Computed values

compound  space group  system  method  result  measured
CrTiSi  P$\bar{6}$2m  -  DFT (r2SCAN)  bulk modulus B 145 GPa  -
Cs$_{2}$GeS$_{3}$  C2/m  -  r2SCAN+rVV10  average volume per atom 33.4 Å³ per atom  -
C15 Pt$_{2}$Tm  -  -  DFT (PBE)  average volume per atom 18.6 Å³ per atom  volume = 17.97 Å³/atom (diffraction)
IrOsGd  Imma  -  DFT (r2SCAN)  magnetization M 2.24 Bohr magnetons per atom  -
IrSbS  P2$_{1}$/c  spin-restricted  DFT (r2SCAN)  ΔE$_{f}$ -0.56 eV per atom  -
Al$_{3}$La$_{4}$O$_{10}$  I4/mmm  -  DFT (PBE)  ρ 6.56 g/cc; energy above the lowest-energy combination of other phases 62 meV atom⁻¹; E$_{coh}$ 6.63 eV per atom; DOS(E$_{F}$) 0.17 per eV per atom  -
BiTlS$_{3}$  Pnma  -  r2SCAN+rVV10  ΔE$_{f}$ -0.30 eV per atom  -
AuI$_{2}$O$_{6}$  P2$_{1}$/c  -  DFT (r2SCAN)  ρ 5.39 g/cc; energy above the lowest-energy combination of other phases 77 meV atom⁻¹; E$_{coh}$ 2.68 eV per atom  -
Na3IrH4  I4/mmm  -  DFT (r2SCAN)  magnetization M 0.00 Bohr magnetons per atom  -
Al$_{8}$Pd$_{9}$La$_{2}$  R$\bar{3}$m  -  DFT (PBE)  ΔE$_{f}$ -0.81 eV per atom  -
PdK$_{2}$As$_{2}$  Cmcm  -  hybrid DFT (HSE06)  calculated E$_{gap}$ 1.56 eV  -
potassium hexafluorovanadate(V)  Fm$\bar{3}$m  -  DFT (PBE)  ΔE$_{f}$ -2.87 eV per atom  -
CuLaBaSe$_{3}$  Cmcm  -  hybrid DFT (HSE06)  calculated E$_{gap}$ 2.03 eV  -
RaTe  Fm-3m  -  DFT (PBE)  calculated min. direct gap 2.12 eV  -
Ru$_{2}$CoO$_{4}$  Fd$\bar{3}$m  -  r2SCAN+U  average volume per atom 11.0 Å³ per atom  -
NaBS$_{2}$O$_{8}$  P$\bar{4}$  -  DFT (r2SCAN)  average volume per atom 12.0 Å³ per atom  -
Cr3RhN  Pm-3m  -  DFT (LDA)  average volume per atom 10.4 Å³ per atom  -
YNaCl$_{4}$  I4$_{1}$/a  -  r2SCANh  ΔE$_{f}$ -2.43 eV per atom  -
CoMnSb  P$\bar{4}$3m  -  DFT (r2SCAN)  maximum local moment m$_{max}$ 3.80 Bohr magnetons; magnetic polarization J 1.14 T; magnitude of the spin polarization at the Fermi level 5 %; energy change from FM to the most stable non-FM ordering 31 meV per magnetic atom  CoMnSb (Fm-3m superstructure of C1b): saturation moment per atom = 1.27 μB (stoichiometric bulk sample)
RbPaF6  Fm-3m  -  DD-r2SCANH with spin-orbit coupling  calculated E$_{gap}$ 12.27 eV  -
AlBSe$_{3}$  Cc  -  r2SCAN+rVV10  magnetization M 0.00 Bohr magnetons per atom  -
Ru$_{2}$NbZr  Fm$\bar{3}$m  -  DFT (r2SCAN)  ΔE$_{f}$ -0.45 eV per atom  -
DyLi$_{5}$S$_{4}$  R3m  -  DFT (r2SCAN)  average volume per atom 18.2 Å³ per atom  -
lanthanum vanadate  P3$_{1}$21  -  DFT (r2SCAN)  ΔE$_{f}$ -3.22 eV per atom  -